Calculated properties

| formula | symmetry | case | method | remark | volume [Å³/atom] | experiment |
|---|---|---|---|---|---|---|
| gallium monophosphide | R-3m | - | GGA-PBEsol | - | 20.2 | GaP (F-43m): volume = 20.24 Å³/atom (diffraction) |
| B1 lead monosulfide | - | +1.5% uniaxial strain along [110] | PW91 | - | 27.1 | unstrained PbS (Fm-3m): volume = 26.15 Å³/atom (diffraction) |
| SnSiO₄ | Cmmm | -1% uniaxial strain along [001] | GGA-PBEsol | - | 9.9 | - |
| ScNbH₂ | Pmmm | +0.8% uniaxial strain along [100] | r²SCAN | - | 11.7 | - |
| wilkmanite (Ni3Se4) | C2/m | +4.5% biaxial strain in the (010) plane | SevenNet-0 (machine-learned potential) | - | 17.4 | unstrained Ni3Se4 (C2/m): volume = 16.79 Å³/atom (diffraction) |
| SnSi₅C₆ | Cm | -3.6% biaxial strain in the (001) plane | MACE-MPA-0 (machine-learned potential) | - | 10.9 | - |
| Tl2LiInCl6 | P-3m1 | at 6 GPa | PET-OMat-S (machine-learned potential) | - | 22.5 | - |
| Li₃AuF₄ | I4/mmm | - | PET-MAD-S 1.6 (machine-learned potential) | - | 11.5 | - |
| Sn₂ZrGeS₄Se₄ | C2 | - | r²SCAN | - | 30.0 | - |
| MoNbTi2O8 | C2/m | at 8 GPa | r2SCAN+rVV10 | doubtful | 10.7 | - |
| NaLaHf2O6 | I-42m | - | WC | - | 13.2 | - |
| Al₃Ga₃WO₁₂ | R3 | at 9 GPa | r²SCAN | - | 9.3 | - |
| PbSrTi₂O₆ | P4/mmm | at 20 GPa | r²SCAN | - | 11.1 | - |
| beta-dimolybdenum nitride | - | - | PET-OMat-S (machine-learned potential) | - | 12.1 | volume = 11.76 Å³/atom (diffraction) |
| TaNbO₅ | P2/m | - | GGA-PBEsol | - | 12.2 | - |
| TaSi₃C₄ | P3m1 | -3% uniaxial strain along [11-20] | r²SCAN | - | 11.0 | - |
| Cs₂SrSnCl₆ | P4/mmm | - | GGA-PBEsol | - | 34.7 | - |
| NaYVO4 | Pbcm | - | PBE+U | - | 12.6 | - |
| TaNbW₂ | F-43m | - | SevenNet-0 (machine-learned potential) | - | 17.1 | - |
| Fe₇CoNi₆ | P4/mmm | +2.4% uniaxial strain along [001] | MACE-MPA-0 (machine-learned potential) | - | 11.5 | - |
| InScAl₂N₄ | P3m1 | -1% biaxial strain in the (10-10) plane | GGA-PBE | - | 12.8 | - |
| BiSbSTe₂ | R3m | -2% biaxial strain in the (0001) plane | r2SCAN+D4 | - | 30.2 | - |
| keatite (silicon(IV) oxide) | - | - | GGA-PBEsol | - | 14.4 | volume = 13.34 Å³/atom (diffraction) |
| lead metastannate | Imma | - | GGA-PBEsol | - | 13.5 | PbSnO3 (Fd-3m): volume = 15.39 Å³/atom (diffraction) |